First-principles data

SrZnC<sub>2</sub>O<sub>6</sub> (space group No. 148) | r²SCAN+D3(BJ)-ATM | electron effective mass 0.93 electron masses
C<sub>6</sub>H<sub>4</sub>ClNO<sub>2</sub> (space group No. 1), under 4 GPa | HSE06+D3(BJ) | volume 9 Å³ per atom; vs experimental value: C6H4ClNO2 (P1) at ambient pressure: volume = 11.08 Å³/atom (90 K, diffraction)
Mo<sub>2</sub>TiSiC<sub>4</sub> (space group No. 156) | OFR2 | volume 12 Å³ per atom
Mo<sub>2</sub>GaC MAX phase, uniaxial [11-20] strain of +1.5%, laterally clamped | GGA-PBEsol | density of states within about 0.2 eV of the Fermi level 0.579 states/eV per atom | energy relative to the unstrained cell 2.409 meV/atom | uniaxial stress, positive in tension 4.435 GPa
Co<sub>2</sub>TiSi<sub>2</sub> (space group No. 139) | PET-OMat-S (machine-learned potential) | formation energy -0.6 eV per atom
Sr<sub>4</sub>Ni<sub>3</sub>PdIn<sub>4</sub> (space group No. 6) | MGGAC | density of states within about 0.4 eV of the Fermi level 0.609 states/eV per atom
TiNb<sub>3</sub>Co<sub>7</sub>Cu (space group No. 160), -3% [11-20] uniaxial strain | r²SCAN | mean transverse strain 0.897 %
CO<sub>2</sub> (space group No. 60) | HSE06+D3 | volume 15 Å³ per atom; vs experimental value: CO2 (Pa-3): volume = 14.82 Å³/atom (150 K, diffraction)
VMo<sub>2</sub>O<sub>8</sub> (space group No. 164) | GGA-PBEsol | computed band gap 0.0 eV
CS14 (space group R-3m) | SevenNet-0+D3(BJ) (machine-learned potential) | volume 25 Å³ per atom; vs experimental value: volume = 25.30 Å³/atom (diffraction)
Ag<sub>7</sub>Pb (space group No. 225) | r²SCAN+rVV10 | formation energy 0.1 eV per atom
CoMn (space group No. 62) | PBEsol+DMFT | largest lasting moment of a d shell in the paramagnet 0.469 μB | largest instantaneous moment of a d shell 2.119 μB | mass enhancement of the quasiparticles 1.549
PbZn<sub>4</sub>SSe<sub>4</sub> (space group No. 119) | PET-OMat-S (machine-learned potential) | formation energy -0.6 eV per atom
NiSi2 (space group Fm-3m), +0.75% biaxial strain in the (001) plane | WC (remark: without LO-TO splitting) | highest zone-center phonon 342 cm⁻¹
CdTiP<sub>2</sub>O<sub>8</sub> (space group No. 12) | HSE | computed smallest direct gap 3.905 eV
SrNi<sub>2</sub>Ga<sub>2</sub> (space group No. 129) | r²SCAN | density 6.495 g/cm³ | mean distance to the nearest neighbour 2.585 Å | lattice constant a 4.244 Å | lattice constant c 9.779 Å | shortest distance from Ni to another atom 2.406 Å
ZrRu<sub>8</sub> (space group No. 139) | PET-OMat-S (machine-learned potential) (remark: without LO-TO splitting) | highest zone-center phonon 222 cm⁻¹
BiGaTeO<sub>6</sub> (space group No. 149) | r²SCAN | hole mass (harmonic mean over directions) 0.616 m_e | shear modulus (Hill average) 68.52 GPa | Young's modulus (Hill average) 178.7 GPa | elastic constant C11 280.4 GPa | elastic constant C12 131.7 GPa
Fe<sub>6</sub>GaGe<sub>2</sub> (space group No. 189) | GGA-PBEsol | density 8.560 g/cm³ | mean distance to the nearest neighbour 2.430 Å | lattice constant a 6.774 Å | lattice constant c 2.685 Å | mean distance from the Ga site to its 9 nearest neighbours 2.454 Å
Ba6Re2N6O (space group R-3), -1.6% biaxial strain in the (0001) plane | r²SCAN | magnetic moment 0.0 μB per atom
CsRbPdGe<sub>2</sub> (space group No. 187) | LDA | computed smallest direct gap 0.282 eV
BiFeO3 (space group P4mm), +1.2% uniaxial strain along [110] | rev-vdW-DF2 | magnetic moment 0.0 μB per atom; vs experimental value: BiFeO3 (perovskite): saturation moment per atom = 0.01 μB (in a saturating field, 5 K, weak ferromagnetism of canted antiferromagnet, epitaxial film, SQUID magnetometry)
Ti<sub>5</sub>Cu<sub>6</sub>Al (space group No. 71), ε<sub>biax</sub> = +1.6% in the (010) plane, all other strains zero | HSE | density of states within about 0.4 eV of the Fermi level 0.460 states/eV per atom | spin polarisation near the Fermi level -4.25 % | largest spin moment on one atom 1.135 μB
Hf<sub>4</sub>Si<sub>2</sub>CP (space group No. 164) | SevenNet-0 (machine-learned potential) (remark: without LO-TO splitting) | highest zone-center phonon 462 cm⁻¹
C<sub>6</sub>H<sub>6</sub>N<sub>2</sub>O<sub>2</sub>Te (space group No. 2) | PET-OMat-S+D3(BJ) (machine-learned potential) | lowest optical phonon at the zone centre (negative if imaginary) 39.28 cm⁻¹
InS (space group No. 58), +2.25% shear, axes [010] and [100] | TASK | median energy of the optical transitions 5.571 eV
CuNi<sub>2</sub>In (space group No. 119) | AM05 (remark: doubtful: it includes the strain energy of another functional's geometry) | formation energy 0.0 eV per atom
In2Ga3P5 (space group Cm), -1.2% uniaxial strain along [010] | GGA-PBEsol | volume 22 Å³ per atom
Mg2CdS2Te (space group Cmc21), +4.5% biaxial strain in the (001) plane | r²SCAN | energy relative to the unstrained cell 26.06 meV/atom | mean in-plane stress, positive in tension 3.340 GPa
LuCdSn<sub>2</sub> (space group No. 129) | r²SCAN+rVV10+SOC (remark: doubtful: it includes the strain energy of another functional's geometry) | formation energy -0.4 eV per atom
Hf<sub>2</sub>NbMn<sub>3</sub> (space group No. 166) | GGA-PBEsol | volume 15 Å³ per atom
Ba4RhP (space group C2/m) | r²SCAN | density of states within about 0.2 eV of the Fermi level 0.617 states/eV per atom